First-principles data

Within PBEsol, SbInF6 (R-3) is found to have a me* of 0.58 m_e.
Au5Ag (Cmmm) (-1% uniaxial deformation along [010]) was studied in PBEsol (remark: without LO-TO splitting), where its highest-frequency Γ mode without LO–TO splitting equals 158 cm⁻¹.
Within WC, TiCu2Zn (F-43m) is found to have a heat of formation of -0.14 eV atom⁻¹.
NbIrCoAl (F-43m) was studied in TPSS (remark: doubtful: it includes the strain energy of another functional's geometry), where its heat of formation equals -0.55 eV atom⁻¹.
K2ZnGeCl6 (R3) (+3% biaxial strain in (10-10), no Poisson relaxation) was studied in HSE06, where its avg. NN distance rNN equals 2.470 Å, its shortest Zn–neighbor distance in the first coordination shell equals 2.195 Å and its largest Zn–ligand distance in the first coordination shell equals 2.197 Å.
Within LDA, PtCd3 (C2/m) is found to have an atomic volume of 17.7 A^3/atom.
Lu2Si2O7 (C2/m) (+3% biaxial strain in the (100) plane) was studied in r2SCAN, where its largest Si–ligand distance in the first coordination shell equals 1.648 Å and its lattice strain Δd/d0 of the (100) planes equals -2.460 %.
Within r2SCAN, SrCaPt2Zn (Imm2) is found to have an atomic volume of 22.1 A^3/atom.
Cd2LaZn3 (P6/mmm) (in the unit cell of Mg2LaZn3) was studied in PBEsol, where its ρ0λ along c equals 13.60 10⁻¹⁶ Ω m².
PbSnSSe (P2/m) ((010) plane strained biaxially by -0.8%) was studied in MACE-MPA-0 (machine-learned potential) (remark: without LO-TO splitting), where its highest-frequency Γ mode without LO–TO splitting equals 197 cm⁻¹.
Within OFR2, ZrAuHg4 (P6/mmm) is found to have a heat of formation of -0.01 eV atom⁻¹.
GaAl2As3 (I-4m2) was studied in HSE06, where its calculated band gap equals 2.10 eV.
Within PBEsol, CsK2RbAu2P2 (Pm) is found to have a Voigt–Reuss–Hill shear modulus of 7.97 GPa, a Young's modulus E in the Hill approximation of 21.33 GPa, a maximum zone-centre vibrational frequency of the computational cell of 312.5 cm⁻¹, a mixing enthalpy with respect to Pm Cs3RbAu2P2 and Pm K3RbAu2P2 of 10.41 meV per atom, a VRH Poisson's ratio of 0.338 and a longitudinal sound speed in the polycrystalline material of 2.493 km/s.
Sc2NiPd (P4/mmm) was studied in HSE06, where its elastic modulus C33 equals 184.8 GPa, its elastic modulus C44 equals 43.32 GPa, its VRH Poisson's ratio equals 0.336, its longitudinal sound speed in the polycrystalline material equals 5.220 km/s, its transverse acoustic velocity vT in polycrystalline form equals 2.596 km/s and its Debye temperature from elastic wave velocities equals 338.3 K.
Within PBEsol, C40 CrSi2 (P6222) (-1% biaxial strain in the (0001) plane) (remark: without LO-TO splitting) is found to have a highest-frequency Γ mode without LO–TO splitting of 491 cm⁻¹. Measurements on CrSi2 (P6222) find a highest zone-centre phonon of 456 cm⁻¹ (the highest Raman-active mode, at 295 K, by Raman spectroscopy, on a single crystal).
BaAg2Sn2 (I4/mmm) was studied in PBEsol (remark: without LO-TO splitting), where its highest-frequency Γ mode without LO–TO splitting equals 157 cm⁻¹.
Within WC, α-GeTe (R3m) (+1% uniaxial deformation along [1-100]) (remark: doubtful: the k-points may have missed a band edge, or a crossing of bands) is found to have a calculated band gap of 0.40 eV. As measured, unstrained GeTe (R3m) has an optical gap of 0.5 eV.
YLiO2 (R-3m) was studied in HSE06, where its crystal density equals 3.558 g/cc, its avg. NN distance rNN equals 1.898 Å, its unit-cell parameter a equals 3.464 Å, its c equals 17.22 Å and its ⟨d⟩ from the Li site to its 2 NNs equals 1.770 Å. As measured, YLiO2 (phase not stated) has a density of 4.12 g/cm³.
Pd10CoNi (I4/mmm) was studied in PET-OMat-S (machine-learned potential), where its elastic modulus C44 equals 78.48 GPa, its VRH Poisson's ratio equals 0.347, its longitudinal sound speed in the polycrystalline material equals 4.563 km/s, its transverse acoustic velocity vT in polycrystalline form equals 2.210 km/s and its Debye temperature from elastic wave velocities equals 302.4 K.
Within HSE06, LiCu3TiTe4 (P-43m) is found to have an atomic volume of 25.5 A^3/atom.
Zn5S4Te (P3m1) (-3% uniaxial strain along [1-100]) was studied in Stillinger-Weber (force field) (remark: without LO-TO splitting), where its highest-frequency Γ mode without LO–TO splitting equals 459 cm⁻¹.
ZrTaSi (I4/mmm) was studied in PET-OMAD-S (machine-learned potential) (remark: without LO-TO splitting), where its highest-frequency Γ mode without LO–TO splitting equals 342 cm⁻¹.
ScInAl2O6 (P-3m1) (at a pressure of 4 GPa) was studied in HSE06, where its unit-cell parameter a equals 3.219 Å, its c equals 11.60 Å, its crystal density equals 4.941 g/cc, its avg. NN distance rNN equals 1.910 Å, its shortest Al–neighbor distance in the first coordination shell equals 1.845 Å and its largest Al–ligand distance in the first coordination shell equals 1.869 Å.
Within B1WC, HfSiO4 (I41/amd) is found to have a calculated Eg^dir of 7.311 eV.
Within r2SCAN, YInSe3 (Pnma) is found to have an atomic volume of 25.4 A^3/atom.
Within r2SCAN, TiZn (P4/nmm) (in the unit cell of TiAg) (remark: without LO-TO splitting) is found to have a highest-frequency Γ mode without LO–TO splitting of 227 cm⁻¹.
Within EV93, K2AuAgS2 (C2/m) is found to have a me* of 0.52 m_e.
Sr2AuO4 (I4/mmm) (in the unit cell of Sr2CuO4) was studied in r2SCAN, where its avg. NN distance rNN equals 2.072 Å and its ⟨d⟩ from the Au site to its 6 NNs equals 1.960 Å.
Ni5GeSn (P4/mmm) was studied in HSE06, where its heat of formation equals -0.17 eV atom⁻¹.
Within r2SCAN, Ca2SeF2 (I4/mmm) (remark: without LO-TO splitting) is found to have a highest-frequency Γ mode without LO–TO splitting of 365 cm⁻¹.
NiCuGa2 (I-4m2) was studied in HSE06, where its calculated band gap equals 0.00 eV.
Mg2CdO3 (P-3m1) (at a pressure of 2 GPa) was studied in r²SCAN+rVV10, where its calculated band gap equals 2.74 eV.